{"compound": "defect chalcopyrite Ga2CdSe4", "space_group": "I-4, no. 82", "method": "PBEsol+D3", "average volume per atom [Å³/atom]": 24.4, "measured": "volume = 25.28 Å³/atom (diffraction)"}
{"compound": "VNbO4", "space_group": "P21/c", "method": "PBEsol", "average volume per atom [Å³/atom]": 10.8}
{"compound": "CaHF", "space_group": "F-43m, no. 216", "method": "PBE", "average volume per atom [Å³/atom]": 13.7}
{"compound": "HfSnO4", "space_group": "Cmmm", "method": "r2SCAN", "average volume per atom [Å³/atom]": 12.4}
{"compound": "Al4SbAs3", "space_group": "P-43m", "method": "PBE", "average volume per atom [Å³/atom]": 25.1}
{"compound": "ZnCd2S3", "space_group": "I-4m2, no. 119", "method": "PBE", "average volume per atom [Å³/atom]": 23.8}
{"compound": "HfSiC2", "space_group": "P3m1, no. 156", "method": "PBE", "average volume per atom [Å³/atom]": 13.3}
{"compound": "Hg3S2Te", "space_group": "P3m1, no. 156", "method": "PBE", "average volume per atom [Å³/atom]": 30.0}
{"compound": "PaS2", "space_group": "Fm-3m, no. 225", "method": "PBEsol", "average volume per atom [Å³/atom]": 21.9}
{"compound": "Sn2CdAu", "space_group": "P-3m1, no. 164", "method": "PBEsol", "average volume per atom [Å³/atom]": 24.5}
{"compound": "SnSSe", "space_group": "P3m1, no. 156", "method": "LDA", "average volume per atom [Å³/atom]": 23.2}
{"compound": "ordered Sn0.375Si0.625", "space_group": "Amm2, no. 38", "method": "PET-OMat-S (machine-learned potential)", "average volume per atom [Å³/atom]": 25.7}